Simulation summary

Within BEEF-vdW, rhombohedral Pt3PdTe8 [R-3m] is found to have a volume of 28.9 Å³/atom. Within GGA-PBEsol, rhombohedral Sr3In4O9 [R32] is found to have a computed band gap of 1.64 eV. tetragonal Sc2PdCu2 [I4/mmm] was studied in PET-MAD-S 1.6 (machine-learned potential), where its formation energy equals -0.53 eV/atom. Within MACE-MPA-0 (machine-learned potential), LiLa2AgO2Se2 [P-4m2] is found to have a bulk modulus of 70 GPa. Within HSE06+D3(BJ), trigonal HfSnS2Te2 [P-3m1] (-2% equibiaxial strain in (0001)) is found to have a computed band gap of 0.00 eV. In the lab, MoGe2 (Pnma) shows a volume of 15.65 Å³/atom (diffraction). Within vdW-DF-cx, beta-MoGe2 [I4/mmm] is found to have a volume of 15.2 Å³/atom. BeAsP [Pna21] was studied in DD-RSH-CAM, where its computed band gap equals 2.04 eV. Within r²SCAN, TeO3 [R-3c] (+6.75% shear strain between [1-100] and [11-20]) is found to have an energy relative to the unstrained cell of 20.57 meV/atom and a shear stress of 8.446 GPa. monoclinic MgSiO3 [P21/c] (+3% equibiaxial strain in (100)) was studied in EV93, where its electron effective mass equals 0.45 m_e. alpha-SnSe [Pnma] (+1.12% [010]/[001] shear strain) was studied in OFR2, where its electron effective mass equals 0.22 m_e. Within GGA-PBEsol, cubic K3NaNb4O12 [Im-3m] is found to have a formation energy of -2.63 eV/atom. Within GGA-PBEsol, orthorhombic V2Ga [Cmcm] (remark: doubtful: the cells may differ in a second way, such as a distortion that only some of them made, so their differences needn't come from the stated change) is found to have a formation energy of -0.21 eV/atom. Within r²SCAN, B2 VRu [Pm-3m] (initialized in the CsCl-type phase) is found to have a density of states within about 0.2 eV of the Fermi level of 1.568 states/eV per atom, a mean Fermi velocity of 3.179 10⁵ m/s, a shear modulus (Hill average) of 86.77 GPa, a Young's modulus (Hill average) of 235.4 GPa, an elastic constant C11 of 361.8 GPa and an elastic constant C12 of 228.2 GPa. orthorhombic LaAlC [Cmcm] was studied in GGA-PBEsol, where its density of states within about 0.2 eV of the Fermi level equals 0.200 states/eV per atom. Within PET-MAD-S 1.6 (machine-learned potential), tetragonal Rb2Cd2SbBi [P4mm] is found to have a formation energy of -0.49 eV/atom. Within GGA-PBEsol, Cd6TeS5 [P31m] is found to have a lowest optical phonon at the zone centre (negative if imaginary) of 37.75 cm⁻¹. hexagonal USb [P63/mmc] (starting prototype: wurtzite) was studied in MS0, where its magnetic moment equals 1.47 μB/atom. Within GGA-PBEsol, CoNi3Ge2Si2 [Amm2] is found to have a formation energy of -0.40 eV/atom. monoclinic Pb3SnSeTe2S [C2] was studied in PET-OMat-S (machine-learned potential) (remark: doubtful: the cells may differ in a second way, such as a distortion that only some of them made, so their differences needn't come from the stated change), where its energy relative to the Pmm2 order with 46% unlike pairs equals -3.398 meV/atom. Within TPSS, Zr3NbO8 [Pmm2] is found to have a computed band gap of 0.00 eV. Within LDA, Sr4BaS5 [I4/mmm] is found to have a volume of 26.9 Å³/atom. Within N12, Sr2RhAl [R3m] is found to have a formation energy of -0.32 eV/atom. hexagonal KZrCl3 [P63/mmc] was studied in r²SCAN, where its formation energy equals -1.88 eV/atom. Within r²SCAN, Fe4AlSi3 [P4/mmm] (-0.8% biaxial strain in the (100) plane) is found to have a lattice constant c of 5.461 Å, a density of 6.762 g/cm³, a mean distance to the nearest neighbour of 2.351 Å, a shortest distance from Al to its first shell of neighbours of 2.385 Å, a longest distance from Al to its first shell of neighbours of 2.404 Å and a strain normal to the (100) plane of 0.497 %.